Q: What does r2SCAN+rVV10 give for niobium vanadium oxide (Nb₃V₅O₂₀) in P4, no. 75?
A: The volume is 12.5 Å^3/atom.

Task: estimate the the RPA on formation and cohesion (on r2SCAN's orbitals) result for thoreaulite (SnTa₂O₆).
Answer: E_coh (RPA) 6.49 eV atom⁻¹

Q: What does r2SCAN give for Sc2WC2 in C2/c?
A: The net spin moment is 0.00 Bohr magnetons per atom.

Task: estimate the HSE06 result for Cu2Ga2Si3P4Se4 in P-4.
Answer: theoretical band-gap energy 1.90 eV

Q: What does r2SCAN+U+rVV10 give for manganese chromium titanium oxide (MnCrTiO₇) in P3̄, no. 147 (remark: the magnetic order is undecided)?
A: The net spin moment is 0.30 Bohr magnetons per atom.

Q: What does r2SCAN give for the Nd-Sc-Mg compound Nd₁₂ScMg₄₅ in R3m, no. 160?
A: The enthalpy of formation is -0.09 eV atom⁻¹.

Q: What does r2SCAN+rVV10 give for TaVO4 in P-421m?
A: The largest atomic magnetic moment is 1.49 μB, the saturation magnetic polarisation J_s is 0.00 T and the energy advantage of parallel spin alignment over the best alternative arrangement is -3 meV per magnetic atom.

Q: What does r2SCANh give for Ag₁₅CuP₁₆N₃₂ in I4̄, no. 82?
A: The theoretical band-gap energy is 2.72 eV.

Q: What does r2SCAN give for radium scandium indium oxide (Ra₂Sc₅In₃O₂) in I4/mmm, no. 139?
A: The net spin moment is 0.00 Bohr magnetons per atom.

Q: What does HSE06 give for Ge in P43212?
A: The theoretical minimum vertical gap between the valence and conduction bands is 0.96 eV and the bandgap calculated with spin–orbit coupling (SOC) is 0.92 eV.

Task: estimate the r2SCAN+rVV10 result for Li2HgSiSe4 in P21.
Answer: net spin moment 0.00 Bohr magnetons per atom

Task: estimate the r2SCAN result for the Mg-Rh-Bi compound Mg₃Rh₃Bi in R3̄m, no. 166.
Answer: D_calc 7.93 g/cm³, energy above the convex hull of competing phases 43 meV/atom, cohesion energy 3.81 eV atom⁻¹ and total density of states (TDOS) at E_F 0.51 per eV per atom

Task: estimate the r2SCAN result for Cu2O in Pn-3m.
Answer: enthalpy of formation -0.49 eV atom⁻¹
In the lab, it shows a formation enthalpy of -168.6 kJ/mol (cuprite, 298 K).

Q: What does HSE06 give for Sc₂Si₉C₉O₄ in P3m1, no. 156?
A: The theoretical minimum vertical gap between the valence and conduction bands is 3.08 eV.

Q: What does r2SCAN give for indium aluminum oxide (In₃AlO₆) in Pna2₁, no. 33?
A: The D_calc is 6.23 g/cm³, the energy above the convex hull of competing phases is 68 meV/atom and the cohesion energy is 4.92 eV atom⁻¹.

Task: estimate the HSE06 result for Mg2HgZnO4 in Pmn21.
Answer: theoretical band-gap energy 2.23 eV

Task: estimate the r2SCAN+U result for NiSnSi₂O₆ in C2/c, no. 15.
Answer: bulk modulus K 122 GPa

Task: estimate the r2SCAN result for Sr₂VO₄I in Pbcm, no. 57.
Answer: volume 18.4 Å^3/atom

Task: estimate the r2SCAN result for the neutral O vacancy in PZT 50/50 in I4mm, no. 107.
Answer: vacancy-induced change in total magnetic moment 0.00 μB

Task: estimate the HSE06 result for strontium tin selenide (SrSn₂Se₅) in Cmcm, no. 63.
Answer: theoretical band-gap energy 0.69 eV

Task: estimate the an estimate of Ce³⁺'s light (PBEsol ΔSCF and a learned potential's force constants, scaled to measurement) result for BaCaGeO₄ in Pnma, no. 62.
Answer: estimated photon energy of 5d → 4f emission from trivalent cerium 2.83 eV

Q: What does r2SCAN+rVV10 give for Rb₄SnGeSi₂ in I4̄, no. 82?
A: The shear modulus is 10 GPa and the Young's modulus is 25 GPa.

Q: What does r2SCAN give for the (100) surface of Si₃P₄ in I4̄2m, no. 121?
A: The E_surf is 0.96 J m⁻².

Q: What does r2SCAN give for the (110) surface of iron iridium gallium germanide (FeIrGaGe) in F4̄3m, no. 216?
A: The work function is 4.63 eV.